Compound & Space group & Case & measured & Functional & Remark & Result \\
\hline
rhombohedral ordered In0.6Al0.4Sb0.6As0.4 & R3m & at 1.5 GPa & - & r2SCAN+SOC & - & average volume per atom 29.3 Å³ per atom \\
rhombohedral H3OBr & R3m & - & - & SevenNet-0+D3(BJ) (machine-learned potential) & - & formation energy -0.94 eV per atom \\
tetragonal PtTa & P4/mmm & - & - & SCAN & - & DOS within ~0.2 eV of EF 0.455 states/eV per atom; ⟨vF⟩ 7.025 10⁵ m/s \\
rhombohedral InKC2O6 & R-3 & +0.8% equibiaxial strain in (0001) & - & GGA-PBEsol & - & E_strain 0.586 meV/atom; mean in-plane normal stress in the tension-positive convention 0.895 GPa \\
trigonal Ag2SrS2 & P-3m1 & - & - & vdW-DF3-opt1 & - & C33 99.39 GPa; C44 22.51 GPa; VRH Poisson's ratio 0.326; longitudinal wave velocity of the polycrystalline aggregate 4.200 km s⁻¹; isotropic aggregate VS 2.133 km s⁻¹; elastic Debye temperature θD 256.1 K \\
tetragonal ordered TiSi0.5Ge0.5O4 & I-4m2 & - & - & SevenNet-0 (machine-learned potential) & - & average volume per atom 10.4 Å³ per atom \\
BaAl2O4 & P6322 & - & BaAl2O4 (P63): refractive index 1.683 (at 589 nm) & r2SCAN+D3(BJ)-ATM & - & lowest zone-center optical phonon frequency (negative if imaginary) 62.80 1/cm; one-third of the trace of the high-frequency dielectric tensor 2.862; isotropically averaged refractive index n(λ → ∞) 1.692; double refraction (ne − no) 0.011 \\
TiRh2Pd & P4/mmm & - & - & r2SCAN-L & - & DOS within ~0.2 eV of EF 0.886 states/eV per atom; ⟨vF⟩ 3.722 10⁵ m/s \\
orthorhombic MgB2C2 & Pnnm & strained +3.6% in shear between [010] and [001] & - & GGA-PBEsol & - & low-frequency dielectric constant 13.2 \\
SrZnInGa2 & Imm2 & - & - & GGA-PBEsol & - & DOS within ~0.2 eV of EF 0.289 states/eV per atom; arithmetic mean of the Voigt and Reuss shear moduli 30.48 GPa; Young's modulus E in the Hill approximation 76.84 GPa; Drude ħω_p (rms average over x, y and z) 5.324 eV; bulk resistivity × MFP, directional mean 16.33 10⁻¹⁶ Ω m²; VRH Poisson's ratio 0.261 \\
monoclinic AuAg2Pt3Ca3Sr3 & C2 & under biaxial strain of +2.4% in the (100) plane, other dimensions fixed & - & r²SCAN & - & lowest zone-center optical phonon frequency (negative if imaginary) 47.10 1/cm \\
rhombohedral ordered GaTe0.5Se0.25S0.25 & R3m & - & - & r2SCAN+D3(BJ) & without LO-TO splitting & highest Γ-point phonon frequency 304 1/cm \\
rhombohedral AuLaO3 & R-3c & - & - & LDA & doubtful: it includes the strain energy of another functional's geometry & formation energy -1.97 eV per atom \\
tetragonal InZrLu2 & P4/mmm & - & - & GGA-PBEsol & without LO-TO splitting & highest Γ-point phonon frequency 149 1/cm \\
orthorhombic Sn2Si2CGe3 & Amm2 & at 4 GPa & - & HSE12 & - & DOS within ~0.2 eV of EF 0.057 states/eV per atom \\
tetragonal Ga2ZnCuLa & I-4m2 & - & - & AM05 & - & DOS within ~0.2 eV of EF 0.385 states/eV per atom \\
Ba3SrZn4O8 & Pm & - & - & r²SCAN & - & average distance d_avg from Sr to the 7 nearest atoms 2.679 Å; average distance d_avg from Ba to the 7 nearest atoms 2.787 Å \\
monoclinic ordered ZnS0.5Se0.25Te0.25 & Pm & +0.8% [100] uniaxial strain & - & GGA-PBEsol & doubtful & low-frequency dielectric constant 10.1 \\
cubic Y3MgO & Pm-3m & - & - & MACE-MPA-0 (machine-learned potential) & without LO-TO splitting & highest Γ-point phonon frequency 328 1/cm \\
orthorhombic Al5WTi2 & Pmmm & - & - & GGA-PBEsol & - & lowest zone-center optical phonon frequency (negative if imaginary) 141.2 1/cm \\
tetragonal MnTa4 & I4/m & - & - & PBEsol+DMFT & - & calculated E_gap 0.00 eV \\
MgCdO2 & R3m & - & - & GGA-PBEsol & doubtful & low-frequency dielectric constant 8.7 \\
orthorhombic IrCrTe & Cmcm & - & - & HSE06+D3(BJ) & - & K0 90 GPa \\
Ga3BN2P2 & P3m1 & on the lattice of Al3BN2P2 & - & AM05 & - & DOS within ~0.2 eV of EF 0.056 states/eV per atom \\
tetragonal Ba2YTaO6 (barium yttrium tantalate) & I4/m & - & - & HSE06+BSE & - & binding energy of the first direct exciton 0.627 eV; BSE refractive index at 589 nm 2.194 \\
monoclinic In3SiCN3 & Pm & at the lattice parameters of Ga3SiCN3 & - & HSE06 & - & calculated direct band gap 2.999 eV \\
tetragonal AlMoV2 & P42/mmc & - & - & r²SCAN & - & formation energy -0.20 eV per atom \\
BeMn2O8 & P-3m1 & - & - & rVV10 & - & lowest zone-center optical phonon frequency (negative if imaginary) -67.05 1/cm \\
monoclinic GeSSe & P21/m & - & - & rev-vdW-DF2 & - & calculated E_gap 0.00 eV \\
Gd3ScC & Pm-3m & - & - & r²SCAN & - & lowest zone-center optical phonon frequency (negative if imaginary) 87.53 1/cm \\
hexagonal InS (indium(II) sulfide) & P63/mmc & - & InS (Pnnm): volume 23.29 Å³/atom (diffraction) & sX-LDA & - & average volume per atom 25.6 Å³ per atom \\
monoclinic ZnCd2PbSe4 & Pm & - & - & PET-MAD-S 1.6 (machine-learned potential) & - & formation energy -0.67 eV per atom \\